Simulation summary

PET-MAD-S 1.6 (machine-learned potential) gives rhombohedral InCa2KI6 (R3, rhombohedral) an elastic constant C44 of 8.28 GPa, a Poisson's ratio (Hill average) of 0.339, a longitudinal speed of sound in a polycrystal of 2.526 km/s, a transverse speed of sound in a polycrystal of 1.245 km/s and an elastic Debye temperature of 118.2 K.
mBEEF predicts that trigonal In2B4As3Bi3 (P3m1, trigonal) has a volume of 21.8 Å³/atom.
DFT (r2SCAN) gives NaLi2Se8S (Imm2) a formation energy of -0.44 eV/atom.
HSE06+D3(BJ) predicts that LuFBr2 (Immm) has a calculated band gap of 4.93 eV.
DFT (PBEsol) predicts that cubic Sc4N3 (Pm-3m, cubic) has a volume of 12.7 Å³/atom.
PET-OMAD-S (machine-learned potential) gives monoclinic In2La2TeSe3 (Pm, monoclinic) a formation energy of -1.27 eV/atom.
DFT (PBEsol) predicts that rhombohedral Al7P3As4 (R3m, rhombohedral) has a lowest optical phonon at the zone centre (negative if imaginary) of 43.35 cm⁻¹, a mean electronic relative permittivity of 8.963, a mean lattice thermal conductivity at 300 K of 38.09 W/(m K), a lattice thermal conductivity across the c axis at 300 K of 45.01 W/(m K), a lattice thermal conductivity along the c axis at 300 K of 24.27 W/(m K) and a mean lattice thermal conductivity at 300 K with a single isotope of each element of 38.09 W/(m K).
HSE12 gives MnCuAl (P4/nmm) a volume of 11.9 Å³/atom.
DFT (PBEsol) gives hexagonal InCuTi (P63mc, hexagonal) (lattice fixed to that of HfCuIn) (remark: without LO-TO splitting) a highest zone-center phonon of 212 cm-1.
GFN1-xTB (tight binding) gives monoclinic SnGe (C2/m, monoclinic) (2 GPa) (remark: without LO-TO splitting) a highest zone-center phonon of 280 cm-1.
r²SCAN+rVV10 predicts that Ag2Pd3Zn (P4/mmm) has a volume of 15.1 Å³/atom.
HSE12s gives orthorhombic HfSc2N3 (Immm, orthorhombic) a lowest optical phonon at the zone centre (negative if imaginary) of 191.5 cm⁻¹.
hybrid DFT (HSE06) gives rhombohedral ZnHgCd2S4 (R3m, rhombohedral) (+3% axial strain in the [1-100] direction) a lowest optical phonon at the zone centre (negative if imaginary) of 28.49 cm⁻¹.
PET-MAD-S 1.6+D3(BJ) (machine-learned potential) predicts that RbBe2F5 (C2) (+1.5% shear strain between [010] and [100]) has an energy relative to the unstrained cell of 0.159 meV/atom and a shear stress of 0.285 GPa.
DFT (PBEsol) gives ZrGe (P63/mmc) a resistivity at 300 K of 27.7 μΩ cm. Measurements on ZrGe (Pnma) find a resistivity of 61.8 μΩ cm (298 K).
rVV10 gives hcp argon (2 GPa) (remark: doubtful: two programs disagree under rVV10; without LO-TO splitting) a highest zone-center phonon of 141 cm-1.
DFT (r2SCAN) gives CuZnAs (P63mc) (+2.4% biaxial strain in the (11-20) plane) a lowest optical phonon at the zone centre (negative if imaginary) of 38.38 cm⁻¹.
DFT (r2SCAN) gives ScGa2Al3 (P-4m2) a lowest optical phonon at the zone centre (negative if imaginary) of 88.20 cm⁻¹.
hybrid DFT (HSE06) gives tetragonal PdV (P4/nmm, tetragonal) (remark: doubtful: the run may have ended in a false, metastable or unconverged electronic or spin state) a highest zone-centre vibration of the computed cell of 258.7 cm⁻¹.
DFT (PBEsol) predicts that rhombohedral magnesium hafnate (R-3, rhombohedral) has a static dielectric constant of 14.6.
DFT (PBEsol) predicts that CsNa2Bi (Pmmn) has an elastic Debye temperature of 117.8 K.
hybrid DFT (HSE06) gives spinel CdIn2O4 (Fd-3m) (+1.2% biaxial strain in the (111) plane) a volume of 14.0 Å³/atom. When unstrained CdIn2O4 (Fd-3m) is measured, the volume is 13.75 Å³/atom (diffraction).
MACE-MPA-0 (machine-learned potential) gives ScRuRh2B (P4/mmm) a volume of 13.9 Å³/atom.
DFT (PBEsol) predicts that monoclinic Bi2In4Ba (C2/m, monoclinic) has a bulk modulus of 29 GPa.
r²SCAN+rVV10 predicts that tetragonal Mg2SiGeAs4 (I-4, tetragonal) has a hole mass (harmonic mean over directions) of 0.248 m_e.
DFT (r2SCAN) gives tetragonal VAg2CdS4 (I-4, tetragonal) a density of states within about 0.2 eV of the Fermi level of 0.298 states/eV per atom, a spin polarisation near the Fermi level of 100 % and a largest spin moment on one atom of 1.085 μB.
MACE-MPA-0 (machine-learned potential) gives CaBi2ZrO6 (R-3) a formation energy of -2.36 eV/atom.
WC gives cubic PbRhNb (F-43m, cubic) (lattice fixed to that of NbRhSn) a calculated smallest direct gap of 1.047 eV.
PET-OMat-S (machine-learned potential) predicts that TaNbWMo (F-43m) has a shear modulus (Hill average) of 59.96 GPa, a Young's modulus (Hill average) of 165.2 GPa, an elastic constant C11 of 341.9 GPa, an elastic constant C12 of 166.8 GPa, an elastic constant C44 of 46.34 GPa and a Poisson's ratio (Hill average) of 0.378. As measured, TaNbWMo (alloy, Im-3m) has a Young's modulus of 220 GPa (296 K, static compression test).
r²SCAN+D3(BJ) gives monoclinic Nb2TaSe6H3 (Cm, monoclinic) a lowest optical phonon at the zone centre (negative if imaginary) of 125.8 cm⁻¹.
DD-RSH-CAM gives rhombohedral InKCl2 (R-3m, rhombohedral) a calculated band gap of 3.29 eV.
DFT (PBEsol) predicts that SrGeSn2O6 (Imm2) has a formation energy of -1.85 eV/atom.